Experiment gives ZnRe2O8 (P-3m1) a = 5.731 Å (single crystal, 295 K, single-crystal X-ray diffraction). zinc perrhenate (ZnRe2O8) in P-3m1 was studied in r2SCAN+D3(BJ), where its a-axis lattice constant equals 5.733 Å and its nearest-neighbor distance averaged over all atoms equals 1.762 Å.

Within BEEF-vdW, a neutral Mg monovacancy in MgCdZn2O4 in I-42m (32-atom cell) is found to have a computed widest DOS gap near the Fermi level EF of 0.821 eV and a computed ε(lowest unoccupied) − ε(highest occupied) of 0.000 eV.

Au5Ag in P-62m was studied in TM, where its density of states N(E) averaged over approximately EF ± 0.2 eV equals 0.299 states/eV per atom.

Within r²SCAN, neutral He in an interstitial position in UIrSi in Pnma (24-atom cell, from the pure elements) (remark: doubtful: it includes the strain energy of another functional's geometry) is found to have a formation energy E_f of 2.08 eV.

Within MACE-MPA-0 (machine-learned potential), Hf2Cu2Ga in P4/mbm (remark: without LO-TO splitting) is found to have a top zone-centre optical mode of 233 cm-1.

Pt-site Si in L12 Fe3Pt (1 in 8) was studied in HSE06 (remark: doubtful), where its net spin magnetic moment per cell equals 74.43 μB.

Cu-site Ge in orthorhombic copper zinc silicon selenide (1 in 8) was studied in PBEsol (remark: doubtful), where its net spin magnetic moment per cell equals 0.258 μB and its largest on-site spin moment equals 0.049 μB.

A neutral Ca vacancy in CaPdNiAl5 in Imm2 (32-atom cell) was studied in r²SCAN, where its density of states N(E) averaged over approximately EF ± 0.4 eV equals 0.374 states/eV per atom.

Sr3CaAu8Al4 in Imm2 was studied in LDA (remark: doubtful: it includes the strain energy of another functional's geometry), where its mixing enthalpy with respect to P63/mmc CaAu2Al and P63/mmc SrAu2Al equals 12.64 meV atom⁻¹.

A slab cut parallel to the (110) plane of Sr2Au2Bi (about 14 Å thick (on the ordered crystal's own axes), with La for the outermost Sr) was studied in HISS (remark: doubtful), where its WF equals 2.84 eV.

Within vdW-DF-cx, Sr3V2AsO7 in Cm (middle pair) (remark: doubtful: it includes the strain energy of another functional's geometry) is found to have a binding energy Eb of the defect pair (negative for attraction) of -0.147 eV.

Within r²SCAN, a neutral Al-on-Ni antisite in CoNi2CuAl4 in R-3m (32-atom cell) is found to have a density of states N(E) averaged over approximately EF ± 0.4 eV of 0.369 states/eV per atom.

Ta-site vanadium in Hf2TaMoSi2 in Pmc2_1 (1 in 4) was studied in r²SCAN, where its density of states N(E) averaged over approximately EF ± 0.4 eV equals 0.286 states/eV per atom.

The (110) surface plane of Ga2GeSe in I-42d (10.1 Å film) was studied in vdW-DF-cx (remark: doubtful: it includes the strain energy of another functional's geometry), where its surface energy σ equals 0.68 J/m^2.

Within PBEsol, N-site As (site 2 of 2) in AuAgC4N4 in P2/c (1 in 16) is found to have a ΔE_sub of 2.27 eV.

P-site Se in V3P in Pm-3n (1 in 8) was studied in PBEsol, where its density of states N(E) averaged over approximately EF ± 0.4 eV equals 0.681 states/eV per atom.